| Compound | Symmetry | experiment | Method | V/N [Å³/atom] |
|---|---|---|---|---|
| NbNi15Sb4 | C2/m | - | DFT-r2SCAN | 12.4 |
| orthorhombic Ca2AuN | Cmcm, #63 | volume 19.89 Å³/atom (diffraction) | DFT-r2SCAN | 19.7 |
| rhombohedral Bi2FeGaO6 | R3, #146 | - | DFT-r2SCAN | 12.4 |
| triclinic CaCrP2O7 | P-1, #2 | volume 11.85 Å³/atom (diffraction) | DFT-HSE06 | 12.4 |
| tetragonal NdFeSi3 | I4mm, #107 | - | r2SCAN+rVV10 | 16.3 |
| monoclinic dithallium tritelluride | C2/c, #15 | Tl2Te3 (Cc): volume 32.91 Å³/atom (diffraction) | DFT-r2SCAN | 34.8 |
| monoclinic BaV4O9 | P2/c, #13 | volume 11.71 Å³/atom (200 K, diffraction) | r2SCAN+U | 12.0 |
| orthorhombic SrAu2In2 | Pnma, #62 | volume 24.10 Å³/atom (273 K, diffraction) | DFT-PBEsol | 24.2 |